Calculated properties

At the SOGGA level, Mg3La2YZn6In3 [F222] (remark: doubtful: it includes the strain energy of another functional's geometry) shows a formation energy from the elements of -0.31 eV/atom.

According to LAK, monoclinic ordered Ga₀.₄Al₀.₆P₀.₂Sb₀.₄As₀.₄ [C2] has a calculated E_gap of 1.51 eV.

At the r²SCAN+rVV10 level, monoclinic PbGe₃Se₄ [Pm] shows a Hill shear modulus of 16.73 GPa, an E_VRH of 42.21 GPa, a mixing energy relative to GeSe and PbSe in the R-3m structure of 35.00 meV/atom and a ν (Hill average) of 0.261.

According to optPBE-vdW, Sc substituting for Zr (18-fold site) in Zr2Co12P7 [P-6] (1 in 4) (remark: doubtful: it includes the strain energy of another functional's geometry) has a substitution energy of -0.23 eV.

At the r²SCAN level, copper-site cobalt in rhombohedral Sn₄Cu₂Ni [R-3m] (1/8 substitution) shows a substitution energy of -0.01 eV.

According to HSE06, a (0001) film of LaBr3 (about 11 Å thick, with Cl for the outermost Br) has an electron affinity χ of 2.46 eV.

According to r²SCAN, tetragonal Cu₂Au₃ [I4/mmm] has a mean density of states in a window of roughly ±0.2 eV centred on EF of 0.287 states/eV per atom.

At the HSE06 level, hexagonal Co₃Sc₂Si(10-10) surface [P6₃/mmc] (film 12.9 angstroms in thickness) shows a calculated E_gap of 0.00 eV.

According to WC, monoclinic Cu₃Co(0 1 0) surface [C2/m] (film 3.7 angstroms in thickness) (remark: doubtful: it includes the strain energy of another functional's geometry) has a surface formation energy of 2.51 J/m^2.

According to HSE06, aluminum-site mercury in hexagonal Al₃Cu₂Y [P6/mmm] (1/18 substitution) has a mean density of states in a window of roughly ±0.4 eV centred on EF of 0.215 states/eV per atom.

According to AM05, Sb substituting for Te in stannite Cu2ZnSiTe4 [I-42m] (1 in 16) (remark: doubtful: it includes the strain energy of another functional's geometry) has a substitution energy of 0.72 eV.

According to HSE06, double perovskite CoFeLa₂O₆ [R-3] has a maximum site-projected spin moment of 4.128 μ_B.

According to mBEEF, hafnium-site niobium (site 1 of 2) in rhombohedral InHf₂C [R3m] (1/14 substitution) (remark: doubtful: it includes the strain energy of another functional's geometry) has a substitution energy of 0.61 eV.

At the rMS-RPBEl level, a neutral La vacancy in Mg2LaZn4 [I4/mmm] (28-atom cell) shows a mean density of states in a window of roughly ±0.4 eV centred on EF of 0.338 states/eV per atom.

At the PBEsol+DMFT level, a sheet of PdF4 [Cmce] (2 layers) shows a calculated E_gap of 0.90 eV.

According to r²SCAN, tetragonal ordered ZnSi₀.₅Ge₀.₅P₂ [I-4] has an average volume per atom of 19.4 Å³/atom.

At the r²SCAN+SOC level, cubic ScRbCs₂F₆(1 1 0) surface [Fm-3m] (film 13.2 angstroms in thickness) shows an electron affinity χ of 0.98 eV.

According to r²SCAN, silicon-site gallium (site 3 of 3) in monoclinic Ir₃Y₂Si₅ [C2/c] (1/20 substitution) has an a of 12.85 Å, a length of lattice vector b of 9.954 Å, a unit-cell parameter c of 5.812 Å, an average nearest-neighbor distance at the 5-coordinate dopant site of 2.534 Å and an atomic volume change ΔΩ/Ω0 of 0.419 %.

According to r²SCAN, a neutral hydrogen interstitial defect in rhombohedral Pt₃RhCa₂ [R-3m] (vs. pure elements, 24 atoms/cell) has a formation energy of 0.32 eV.

At the r²SCAN+SOC level, a neutral vacant phosphorus site in tetragonal ordered ZrCuSiAs₀.₅P₀.₅ [P4mm] (32-atom supercell) shows a mean density of states in a window of roughly ±0.4 eV centred on EF of 0.215 states/eV per atom.

At the rVV10 level, As [P21/c] shows an average volume per atom of 24.7 Å³/atom. Measurements on As (R-3m) find a volume of 21.30 Å³/atom (4 K, diffraction).

According to HSE06, monoclinic Zn₂NiScY₂ [P2/m] has a mean density of states in a window of roughly ±0.4 eV centred on EF of 0.544 states/eV per atom and a mixing energy relative to Sc₃NiZn₂ and Y₃NiZn₂ in the Cmmm structure of 26.70 meV/atom.

At the r²SCAN+D3(BJ) level, orthorhombic ordered CuSn₀.₅Ge₀.₅O₃ [Pmm2] shows a mean density of states in a window of roughly ±0.4 eV centred on EF of 0.360 states/eV per atom.

According to GGA-PBEsol, magnesium-site lithium in hexagonal GaMg₂ [P6₃/mmc] (1/36 substitution) (remark: doubtful) has a substitution energy of -0.17 eV.

At the LDA level, bismuth-site germanium (site 2 of 2) in triclinic TaBiO₄ (1/4 substitution) shows a M_tot per cell of 1 μ_B and a maximum site-projected spin moment of 0.453 μ_B.

According to r²SCAN, vanadium-site chromium (site 2 of 3) in monoclinic PdV₅ [C2/m] (1/20 substitution) has an a of 4.364 Å, a length of lattice vector b of 12.26 Å, a unit-cell parameter c of 2.995 Å, an average nearest-neighbor distance at the 14-coordinate dopant site of 2.745 Å and an atomic volume change ΔΩ/Ω0 of -0.552 %.

According to r²SCAN, orthorhombic Co₃Mo(1 0 0) surface [Pmmn] (film 8.0 angstroms in thickness) (remark: doubtful) has a mean density of states in a window of roughly ±0.2 eV centred on EF of 0.843 states/eV per atom, a spin polarization near EF of -15.43 % and a maximum site-projected spin moment of 1.521 μ_B.

According to HSEsol+SOC, trigonal Pd₃Mg₂Sb(11-20) surface [P-3m1] (film 9.1 angstroms in thickness) has a mean density of states in a window of roughly ±0.2 eV centred on EF of 0.282 states/eV per atom.

At the HSE06 level, a neutral Cu interstitial in SrNi2TeO6 [R3] (40-atom cell) shows a calculated ε(lowest unoccupied) − ε(highest occupied) of 1.199 eV, a M_tot per cell of 1 μ_B and a maximum site-projected spin moment of 1.692 μ_B.

At the GGA-PBEsol level, orthorhombic TiCrAgS₄ [I2₁2₁2₁] shows an a of 7.136 Å, a length of lattice vector b of 7.232 Å and a unit-cell parameter c of 9.987 Å.

At the r²SCAN level, orthorhombic HgAg₂GeS₂Se₂ [Fmm2] shows an average volume per atom of 24.8 Å³/atom.

At the EAM (force field) level, hexagonal Cu₂Ti [P6/mmm] shows a lowest zone-centre optic mode frequency (negative when imaginary) of -53.70 cm⁻¹.